DFT results

We ran HSE06 on LiNbO3-type magnesium metasilicate and found that its calculated band gap is 7.41 eV. As measured, MgSiO3 (enstatite, Pbca) has a band gap of 8.8 eV (300 K, normal-incidence specular reflectance).

We ran HSE06 on MgHfO3 (magnesium hafnate) (R3c, #161) and found that its calculated band gap is 6.93 eV.

We ran PW91 on gallium scandium nitride (GaSc2N3) (P-3m1, #164) and found that its calculated band gap is 0.83 eV.

We ran PBEsol+U on nickel aluminum fluoride (NiAlF5) (C2/m, #12) (-1.6% biaxial strain in the (001) plane) and found that its calculated band gap is 4.30 eV.

We ran HSE06@PBE on ordered Mg0.75Zn0.25Se (Cmmm, #65) and found that its calculated band gap is 1.21 eV.

We ran HSEsol on monoclinic MnSb2S4 (C2/m, #12) (+1.5% biaxial strain in the (001) plane) and found that its calculated band gap is 1.57 eV. As measured, unstrained MnSb2S4 (phase not stated) has a band gap of 1.0 eV (600 to 750 K, thermal gap, electrical conductivity).

When rutile TiO2 (P42/mnm) (-2% biaxial strain in the (001) plane) is calculated with HSEsol, the calculated band gap is 3.31 eV. As measured, unstrained TiO2 (rutile, P42/mnm) has a band gap of 3.0 eV.

When In6Ga6TeS2Se9 (P31m) is calculated with PBE+D4, the calculated band gap is 0.55 eV.

When Li2RhGa (F-43m) is calculated with PBEsol, the calculated band gap is 0.00 eV.

We ran r2SCAN+rVV10 on TlCl (thallium chloride) (Fm-3m, #225) and found that its calculated band gap is 2.52 eV. In experiments on TlCl (Pm-3m), the band gap is 3.2 eV (single crystal, luminescence excitation spectra).

When vanadium gallium germanide (V6GaGe) (Pm-3, #200) (+2% biaxial strain in the (001) plane) is calculated with PBE, the calculated band gap is 0.00 eV.

When Sc2InBN4 (I-4m2, #119) is calculated with LDA, the calculated band gap is 0.59 eV.